Computed values

RPBE+D4 run on Mg2 O3 Zn1 in P-3m1, #164, -2.4% uniaxial strain along [0001] (remark: without LO-TO splitting) finished: highest-frequency Γ mode without LO–TO splitting = 618 1/cm
LDA run on Al2 Ni1 Ru1 in P4/mmm, #123, +2.4% uniaxial strain along [001] finished: lattice parameter a = 2.928 Å, lattice parameter c = 5.759 Å, mass per unit volume = 7.190 g/cm^3, avg. NN distance rNN = 2.517 Å, shortest Ni nearest-neighbour distance = 2.513 Å, maximum distance from Ni to its first-shell neighbors = 2.928 Å
PBEsol run on wurtzite CdTe in P6_3mc, #186 finished: volume = 33.9 Å3/atom [experiment: CdTe (F-43m): volume = 34.01 Å³/atom (diffraction)]
PBE run on I1 Ni2 P1 in P-6m2, #187 finished: min. optical phonon freq. at Γ (imag. as negative) = -33.14 1/cm
PBEsol run on MgCd2ZnS4 in P3m1, -1.2% uniaxial strain along [11-20] finished: calculated band-gap energy = 1.49 eV
r2SCAN run on cubic CaZrO3, at 4.5 GPa finished: volume = 13.6 Å3/atom [experiment: CaZrO3 (Pm-3m) at ambient pressure: volume = 12.99 Å³/atom (diffraction)]
PBEsol run on Al1 As3 Ga2 in Imm2, #44, -1% biaxial strain in the (001) plane finished: E_strain = 1.722 meV per atom, average in-plane stress (tensile positive) = -1.162 GPa
r2SCAN run on TlBiO3 in Pm-3m finished: bulk modulus B0 = 119 GPa
MACE-MPA-0 (machine-learned potential) run on Al2 Ga1 In1 O6 in R3, #146 finished: min. optical phonon freq. at Γ (imag. as negative) = 159.8 1/cm
PET-OMAD-S (machine-learned potential) run on Mo1 Nb1 Si8 W2 in P2/m, #10, +1% biaxial strain in the (010) plane finished: E_strain = 3.375 meV per atom, average in-plane stress (tensile positive) = 4.004 GPa
PBE run on C in Fd-3m, #227, +1% biaxial strain in the (111) plane finished: calculated Eg (direct) = 5.418 eV [experiment: unstrained C (diamond, Fd-3m): smallest direct gap = 7.3 eV (298 K)]
PBEsol run on F2 H2 In1 Li1 in R3m, #160, at 6 GPa finished: lattice parameter a = 3.806 Å, lattice parameter c = 14.23 Å, mass per unit volume = 4.514 g/cm^3, avg. NN distance rNN = 1.864 Å, shortest In nearest-neighbour distance = 1.730 Å, maximum distance from In to its first-shell neighbors = 1.730 Å
r2SCAN run on ZnSnPSb in Pmm2 finished: volume = 26.8 Å3/atom
PBE run on Al1 Ga1 N2 in P3m1, #156 (remark: without LO-TO splitting) finished: highest-frequency Γ mode without LO–TO splitting = 684 1/cm
PET-OMAD-S (machine-learned potential) run on vacancy-ordered double perovskite Cs2PdBr6 in Fm-3m, #225 finished: volume = 32.8 Å3/atom
PBE run on body-centered cubic Pb finished: volume = 31.9 Å3/atom [experiment: Pb (Fm-3m): volume = 30.33 Å³/atom (diffraction)]
SevenNet-l3i5 (machine-learned potential) run on Al1 Na1 O4 Si1 in P6_3, #173 finished: volume = 14.4 Å3/atom [experiment: Al1 Na1 O4 Si1 (P32): volume = 13.44 Å³/atom (300 K, diffraction)]
PW91 run on Hf1 S2 Se2 Ti1, isolated sheet, +2% biaxial strain in its plane (remark: doubtful) finished: electronic DOS in a window of about ±0.2 eV centered on the Fermi energy = 0.075 states/eV per atom
WC run on Ag2 Ba1 S4 Sn1 in I222, #23, +0.5% biaxial strain in the (001) plane finished: hole effective mass mh* harmonically averaged over directions = 0.435 m₀
MACE-MPA-0 (machine-learned potential) run on In1 N1, +1.5% biaxial strain in the (0001) plane, other dimensions held finished: min. optical phonon freq. at Γ (imag. as negative) = 92.83 1/cm
PBE run on Ni1 Ru11 in P-6m2, #187 finished: volume = 13.6 Å3/atom
LDA run on Ga1 In1 K2 Se4 in I-42m, #121 finished: formation enthalpy = -0.94 eV atom⁻¹
r2SCAN run on Cd4 S3 Te1 in P-43m, #215, +2.4% uniaxial strain along [111] finished: hole effective mass mh* harmonically averaged over directions = 0.297 m₀, E_strain = 2.889 meV per atom, σ (uniaxial, tension positive) = 1.514 GPa
LDA run on B2 Ga4 N3 P3 in P3m1, #156 finished: electronic DOS in a window of about ±0.4 eV centered on the Fermi energy = 0.148 states/eV per atom
rev-vdW-DF2 run on Ge1 Hf2 O8 Sn1 in Cmmm, #65, -1.5% biaxial strain in the (010) plane finished: hole effective mass mh* harmonically averaged over directions = 1.770 m₀
PBEsol run on ScTaC2 in P4/mmm finished: mass per unit volume = 9.193 g/cm^3, avg. NN distance rNN = 2.229 Å
PBE run on Au3 Mn2 Rh3 in P-4m2, #115 finished: magnetic moment = 0.98 μB/atom
r2SCAN run on Ca2 Nb1 O6 Ti1 in P4/mmm, #123 finished: electronic DOS in a window of about ±0.2 eV centered on the Fermi energy = 0.199 states/eV per atom
SCAN run on Al2 As1 P1 in Pmn2_1, #31, on the lattice of Ga2PAs finished: hole effective mass mh* harmonically averaged over directions = 0.366 m₀
PBE+D3(BJ) run on S1 Se5 V2 Zr1 in P3m1, #156, -3.6% biaxial strain in the (0001) plane finished: magnetic moment = 0.15 μB/atom
PBE+D3(BJ) run on Re1 S3 Se1 W1 in P3m1, #156 finished: lattice parameter a = 3.216 Å, lattice parameter c = 12.05 Å, mass per unit volume = 8.385 g/cm^3, avg. NN distance rNN = 2.422 Å
PBE+D3 run on K3 P1 in P6_3/mmc, #194 (remark: doubtful: the gap is so narrow that the bands may be inverted) finished: hole effective mass mh* harmonically averaged over directions = 1.623 m₀